When V2RuCoSi2 in R-3m, #166 (-1.5% (0001) biaxial strain) is calculated with DFT-PBEsol, the lattice constant a is 3.713 Å, the lattice constant c is 21.20 Å, the density is 6.259 g/cm³, the mean distance to the nearest neighbour is 2.379 Å, the shortest distance from Ru to its first shell of neighbours is 2.423 Å and the longest distance from Ru to its first shell of neighbours is 2.579 Å. When SnTiN2 in R-3m is calculated with SevenNet-l3i5 (machine-learned potential), the lowest optical phonon at the zone centre (negative if imaginary) is -228.8 cm⁻¹. When L10 PtFe in P4/mmm is calculated with DFT-PBE (remark: not the ground state), the density of states within about 0.4 eV of the Fermi level is 0.978 states/eV per atom and the largest spin moment on one atom is 2.992 μB. In experiments on it, the ordered moment is 2.8 μB (for Fe, by neutron diffraction, on a bulk sample). We ran DFT-PBEsol on Tc2Al in I4/mmm, #139 (uniaxially strained by -1.5% along [001]) (remark: without LO-TO splitting) and found that its highest zone-center phonon frequency is 352 cm⁻¹. When B1 HoAs (-3% (110) biaxial strain) is calculated with DFT-PBEsol (remark: not the ground state; doubtful: the cells may be in different spin or electronic states, so their differences needn't come from the stated change), the net magnetic moment is 1.93 μB per atom. We ran DFT-PBE on Pd5PbSi in R3m, #160 (in the unit cell of Pd5PbGe) and found that its mean distance to the nearest neighbour is 2.523 Å and its mean distance from the Si site to its 11 nearest neighbours is 2.765 Å. We ran revPBE on Hf4NbN5 in I4/mmm (remark: doubtful: it includes the strain energy of another functional's geometry) and found that its formation energy is -1.60 eV per atom. When Pb2CoReO6 in I4/m, #87 is calculated with DFT (LDA), the net magnetic moment is 0.25 μB per atom. When K2NaAlF6 in Fm-3m, #225 (+1.5% (111) biaxial strain) is calculated with DFT-PBE, the lowest optical phonon at the zone centre (negative if imaginary) is 34.08 cm⁻¹, the mean electronic relative permittivity is 1.955, the long-wavelength refractive index (mean over directions) is 1.398 and the birefringence (extraordinary less ordinary index) is 0.000. Experiment gives unstrained K2NaAlF6 (elpasolite, Fm-3m) a refractive index of 1.376 (at 589 nm). When W2GeSiO8 in C2/m, #12 is calculated with DFT-r2SCAN, the volume is 9.8 Å³ per atom. We ran DFT-PBE on CuGaSi in F-43m and found that its density is 5.392 g/cm³, its mean distance to the nearest neighbour is 2.527 Å, its lattice constant a is 5.836 Å and its mean distance from the Cu site to its 4 nearest neighbours is 2.527 Å. When InAlO3 in P63/mmc (at 6 GPa) is calculated with DFT-PBE (remark: without LO-TO splitting), the highest zone-center phonon frequency is 773 cm⁻¹. When Ca2In2O5 in Ima2, #46 is calculated with DFT-r2SCAN, the volume is 14.2 Å³ per atom. When Li2BiNbO6 in P4/m (at 4 GPa) is calculated with DFT-PBE, the calculated smallest direct gap is 0.523 eV. When Ge3SiO8 in C2 is calculated with DFT (LDA), the mean electron effective mass is 0.47 electron masses. When a 2D form of SnReS2Se2 is calculated with LDA+SOC, the density of states within about 0.2 eV of the Fermi level is 0.380 states/eV per atom. We ran DFT-PBE on Fe6GaBi in P-6m2, #187 (ferromagnetic configuration) and found that its net magnetic moment is 1.65 μB per atom. We ran DFT-PBEsol on LiHF2 in R-3m, #166 and found that its volume is 8.4 Å³ per atom. We ran MACE-MPA-0+D3(BJ) (machine-learned potential) on AlBN2 in P-6m2, #187 (P = 2 GPa) and found that its volume is 11.0 Å³ per atom. We ran HSE06@PBE on PbSi5C6 in P3m1, #156 and found that its calculated band gap is 0.89 eV. When PdTe2 in Pa-3, #205 is calculated with rev-vdW-DF2, the volume is 24.5 Å³ per atom. In experiments on PdTe2 (P-3m1), the volume is 23.90 Å³/atom (113 K, diffraction). When NiSb in Fm-3m, #225 is calculated with rSCAN, the volume is 17.7 Å³ per atom. As measured, NiSb (P63/mmc) has a volume of 17.22 Å³/atom (diffraction). We ran DFT (LDA) on W2Mo2Se7Te in Pm, #6 and found that its calculated band gap is 0.83 eV. When orthorhombic NaTaO3 in Pnma, #62 is calculated with DFT (LDA), the volume is 11.3 Å³ per atom. In experiments on it, the volume is 12.54 Å³/atom (diffraction).